Simulation summary

Sr2HfZrO6 [I4/m, #87]
functional: SevenNet-0 (machine-learned potential)
formation energy: -3.35 eV atom⁻¹

Ge6SSe2Te3 [C2, #5], (001)-plane biaxial strain: +1%, cell clamped out of plane
functional: DFT-PBE
computed bandgap: 0.25 eV

Nb3MoCo12 [P4/mmm]
functional: DFT-PBE
atomic volume: 11.8 Å³ per atom

RuCo [Pm-3m, #221]
functional: DFT (LDA)
near-Fermi-level density of states (DOS, window half-width ≈ 0.2 eV): 1.899 states/eV per atom
⟨vF⟩: 2.905 10⁵ m/s
DOS spin polarization near EF: -53.53 %
largest single-site spin moment (m_max): 1.270 Bohr magnetons

ScBi2RuO6 [R3]
functional: SevenNet-l3i5 (machine-learned potential)
bulk modulus B0: 116 GPa

HfZrGe2O8 [I-4, #82], biaxial ε∥ = +1%, (001) plane
functional: DFT-PBE
atomic volume: 10.8 Å³ per atom

KScHf2O6 [Amm2, #38], at 8 GPa
functional: DFT-PBEsol
atomic volume: 12.9 Å³ per atom

La2Ag17 [R-3m, #166]
functional: DFT-PBEsol
atomic volume: 19.1 Å³ per atom

Nb6AlSb [Pm-3, #200], ε_[111] = +1%, uniaxial
functional: DFT-PBE
a: 5.250 angstrom
mass per unit volume: 8.104 g cm⁻³
mean NN distance: 2.662 angstrom
shortest center-to-vertex distance in the Sb coordination polyhedron: 2.946 angstrom
longest Sb bond length in the first coordination shell: 2.949 angstrom
average strain perpendicular to the loading direction: -0.392 %

Zn2SeTe [P3m1, #156]
functional: DFT-PBEsol
formation energy: -0.50 eV atom⁻¹

Na3Mn6O13 [C2/m, #12]
functional: PBE+U
atomic volume: 11.4 Å³ per atom

Fe7Co [Cmmm, #65]
functional: DFT (LDA)
remark: doubtful: it includes the strain energy of another functional's geometry
formation energy: 0.08 eV atom⁻¹

WTi2 [I4/mmm, #139], (001)-plane biaxial strain: +1.5%, cell clamped out of plane
functional: DFT-PBEsol
mean NN distance: 2.711 angstrom
shortest center-to-vertex distance in the W coordination polyhedron: 2.711 angstrom
longest W bond length in the first coordination shell: 2.711 angstrom

ZrWN2 [P-3m1]
functional: PET-OMat-S (machine-learned potential)
atomic volume: 11.2 Å³ per atom

GeSi3 [Imm2, #44], biaxial ε∥ = +1%, (010) plane
functional: GFN1-xTB (tight binding)
remark: without LO-TO splitting
highest optical phonon frequency at Γ: 426 cm-1
measured: Si0.75Ge0.25 (diamond-type random alloy, Fd-3m): highest zone-centre phonon = 502 cm⁻¹ (film, 300 K, Raman scattering)

KLiMn3O6 [C2]
functional: HSEsol
remark: doubtful: the run may have ended in a false, metastable or unconverged electronic or spin state
largest single-site spin moment (m_max): 3.722 Bohr magnetons

titanium dioxide-B, at 4 GPa
functional: GFN1-xTB (tight binding)
lowest optical phonon frequency at Γ (imaginary shown as negative): 112.3 cm-1

Au4NBr [P-43m, #215]
functional: PET-OMat-S (machine-learned potential)
atomic volume: 23.4 Å³ per atom

TiSi [Cmmm], +0.8% uniaxial strain along [001]
functional: DFT-PBEsol
lowest optical phonon frequency at Γ (imaginary shown as negative): 142.8 cm-1

Al4C2Ge [R3m]
functional: DFT-PBE
near-Fermi-level density of states (DOS, window half-width ≈ 0.2 eV): 0.254 states/eV per atom

BiSbTe3, free-standing 2D crystal
functional: HSE06@PBE
computed bandgap: 1.18 eV

tetragonal BTO [P4mm, #99], ε_[001] = +0.5%, uniaxial
functional: hybrid DFT (HSE06)
computed bandgap: 3.31 eV
measured: BaTiO3 (P4mm): band gap = 3.3 eV (n-type)

GaAlO3 [Cm, #8], at 5 GPa
functional: DFT-PBE
longest Ga bond length in the first coordination shell: 2.052 angstrom
volume strain εV: -2.790 %

WZrS2Te2 [P-6m2, #187]
functional: rVV10
a: 3.381 angstrom
length of lattice vector c: 14.23 angstrom
mass per unit volume: 7.008 g cm⁻³
mean NN distance: 2.731 angstrom

B6N5P [Cm], +2% biaxial strain in the (010) plane
functional: MACE-MPA-0 (machine-learned potential)
atomic volume: 7.1 Å³ per atom

CdHg5Te6 [C2], +3% biaxial strain in the (001) plane, other dimensions held
functional: DFT (LDA)
remark: doubtful: the gap is so narrow that the bands may be inverted
conduction-band effective mass: 0.40 m_e

HfSiC2 [P3m1, #156]
functional: PET-OMat-S (machine-learned potential)
GH: 48.21 GPa
E_Hill: 131.5 GPa
c11: 272.1 GPa
c12: 100.3 GPa
c13: 91.48 GPa
c33: 347.1 GPa

ZrIn [Pm-3m, #221]
functional: DFT-PBEsol
remark: without LO-TO splitting
highest optical phonon frequency at Γ: 173 cm-1

W4S3Se5 [Cm, #8], ordered Cm structure with 55% unlike-atom pairs
functional: DFT-PBE
remark: doubtful: it includes the strain energy of another functional's geometry
formation energy: -0.66 eV atom⁻¹

YAg3Si2 [P6/mmm, #191]
functional: DFT-PBEsol
formation energy: -0.15 eV atom⁻¹

CoNiGeSi [Pm, #6]
functional: MACE-MPA-0 (machine-learned potential)
lowest optical phonon frequency at Γ (imaginary shown as negative): 121.9 cm-1

In4P3As [Amm2, #38], ε_[001] = +2%, uniaxial
functional: DFT-PBEsol
longest As bond length in the first coordination shell: 2.617 angstrom
average strain perpendicular to the loading direction: -0.697 %